Calculated properties

Cu₃ZnO₄ (Pm3̄m) by PBE → electronic density of states near the Fermi level (within about 0.2 eV) 0.573 states/eV per atom
ZrW₃S₈ (Pmm2) by GFN1-xTB (tight binding) (remark: doubtful: it relaxed to a cell whose proportions differ from the given one's by over 8%) → calculated band gap E_g 0.0 eV
K₂InBiI₆ (Fm3̄m), P = 1.5 GPa by AM05 → average volume per atom 45 Å^3/atom
Ti₂Ni (Fd3̄m), +2.4% axial strain along [001] at fixed cross-section by r²SCAN → electronic density of states near the Fermi level (within about 0.4 eV) 1.315 states/eV per atom
InGaMgO₄ (R3m), sheared by +3.6% between the [11̄00] and [0001] axes by LDA → nearest-neighbor distance averaged over all atoms 1.961 Å, shortest Mg–neighbor distance in the first coordination shell 1.953 Å, longest Mg–X distance (X = first-shell neighbor) 1.973 Å
Ba₂InNbO₆ (P4/mmm) by PBEsol → c44 72.27 GPa, ν_H 0.263, longitudinal wave velocity of the polycrystalline aggregate 6.195 km s⁻¹, transverse wave speed c_T in a polycrystalline solid 3.511 km s⁻¹, elastic-constant Debye temperature T_D 479.5 K
hexagonal CdTe, relaxed from Cmc2_1 by r2SCAN+D3(BJ) → average volume per atom 34 Å^3/atom; vs experimental value: CdTe (F-43m): volume = 34.01 Å³/atom (diffraction)
KScHf₂O₆ (P4/mmm) by SevenNet-0 (machine-learned potential) → formation enthalpy -3.0 eV atom⁻¹
ordered GeZr₀.₅Hf₀.₅O₃ (Pmm2) by HSE06@PBE → calculated smallest valence-to-conduction band gap at the same k-point 3.109 eV
Th2CoAu3 (P-6m2) by r²SCAN → lattice parameter a 4.651 Å, c-axis length 7.104 Å, calculated density 13.90 g/cm3, nearest-neighbor distance averaged over all atoms 2.861 Å
rhombohedral perovskite CsGeI₃ by r²SCAN → c33 13.76 GPa, c44 5.77 GPa, ν_H 0.225, longitudinal wave velocity of the polycrystalline aggregate 2.038 km s⁻¹, transverse wave speed c_T in a polycrystalline solid 1.214 km s⁻¹, elastic-constant Debye temperature T_D 113.2 K
Li₂InPb (Fm3̄m) by PBEsol → longitudinal wave velocity of the polycrystalline aggregate 3.015 km s⁻¹, transverse wave speed c_T in a polycrystalline solid 1.619 km s⁻¹, elastic-constant Debye temperature T_D 197.4 K
HfMo₂ReS₈ (P3m1), -4.5% axial strain along [0001] at fixed cross-section by PBE+D3(BJ) → nearest-neighbor distance averaged over all atoms 2.426 Å, shortest S–neighbor distance in the first coordination shell 2.382 Å, longest S–X distance (X = first-shell neighbor) 2.497 Å
KCoFeF₆ (P321) by PBE+U → magnetization M 0.2 Bohr magnetons per atom
Cu3TaAs2I2 (Cmm2) by PBEsol (remark: doubtful) → longest Cu–X distance (X = first-shell neighbor) 3.041 Å
PtTi₂ (Immm) by PBE → formation enthalpy -0.3 eV atom⁻¹
Hf₂NbN₃ (P3̄m1), ε_[0001] = +1.5%, uniaxial by r2SCAN+rVV10 → electronic density of states near the Fermi level (within about 0.2 eV) 0.310 states/eV per atom
ordered AlP₀.₅As₀.₅ (P4̄m2) by PBEsol → lattice parameter a 3.942 Å, c-axis length 5.575 Å, calculated density 3.064 g/cm3, nearest-neighbor distance averaged over all atoms 2.400 Å
SnPb₄SeTe₄ (R3m) by LAK (remark: doubtful) → CBM effective mass 0.19 m_e
ZrSiC₂ (R3m) by PBE (remark: doubtful: it includes the strain energy of another functional's geometry) → formation enthalpy 0.0 eV atom⁻¹
C5Si7 (P3m1) by GFN1-xTB (tight binding) → average volume per atom 13 Å^3/atom
HfZrGe2O8 (P422) by PET-OMat-S (machine-learned potential) → lowest optical phonon frequency at Γ (imaginary shown as negative) 129.8 1/cm
NbTa₅C₆ (P3̄m1) by PBE (remark: doubtful: it includes the strain energy of another functional's geometry) → formation enthalpy -0.7 eV atom⁻¹
TiSiC2 (P3m1), P3m1 order with 12% unlike pairs by r²SCAN (remark: doubtful: it includes the strain energy of another functional's geometry) → energy per atom referenced to the P3m1-ordered phase with 25% unlike pairs -18.29 meV atom⁻¹